* hexagonal AuLi<sub>2</sub>P(0001) (P6<sub>3</sub>/mmc), 3.9 Å film: r2SCAN+SOC surface formation energy 0.44 J/m^2
* monoclinic Cd<sub>2</sub>P<sub>3</sub>Cl (C2/c): PBE0@PBE theoretical band gap E<sub>g</sub> 2.59 eV; vs experiment: band gap 1.87 eV (powder)
* orthorhombic lithium chromate(V) (Pmn2<sub>1</sub>), neutral vacancy on the oxygen sublattice (site 3 of 3), 32-atom cell, from the pure elements: DFT-PBEsol ΔE<sub>f</sub> 4.68 eV
* MnP-type ZrTe (Pnma), (010) surface, 7.6 Å film: DFT-PBE E<sub>vac</sub> − E<sub>F</sub> 3.80 eV
* hexagonal MoSeTe (P6<sub>3</sub>mc): PBE+D3(BJ) directionally averaged hole effective mass (harmonic mean) 1.083 m0, Hill-averaged shear modulus G<sub>H</sub> 41.35 GPa, Young's modulus (Voigt–Reuss–Hill average) 98.63 GPa, elastic stiffness coefficient c<sub>11</sub> 159.2 GPa, elastic stiffness coefficient c<sub>12</sub> 34.48 GPa
* SnGe (P-3m1): DFT-r2SCAN theoretical band gap E<sub>g</sub> 0.00 eV
* monoclinic gallium(II) telluride, sheet, 2 layers: r2SCAN+D3(BJ) average nearest-neighbor distance 2.540 angstrom, thickness excluding van der Waals radii 12.99 angstrom, mean interlayer d-spacing 7.602 angstrom
* polar orthorhombic zirconium dioxide, neutral hydrogen interstitial defect, 24-atom cell, O-rich: MACE-MPA-0 (machine-learned potential) ΔE<sub>f</sub> 0.38 eV
* tetragonal thorium oxyselenide (P4/nmm): DFT-PBEsol (remark: doubtful) static dielectric constant 24.9
* monoclinic BiSbTe<sub>3</sub> (P2/m), sheet, 1 layer: MACE-MPA-0 (machine-learned potential) (remark: doubtful: it includes the strain energy of another functional's geometry) formation energy -0.20 eV atom⁻¹
* trigonal MoTaN<sub>2</sub> (P-3m1), carbon replacing nitrogen, 25% C: DFT (LDA) D(E) averaged from about 0.4 eV below to about 0.4 eV above E<sub>F</sub> 0.326 states/eV per atom
* trigonal ordered Sn<sub>0.5</sub>Ge<sub>0.25</sub>Si<sub>0.25</sub> (P3m1): PET-OMAD-S (machine-learned potential) bulk modulus B 51 GPa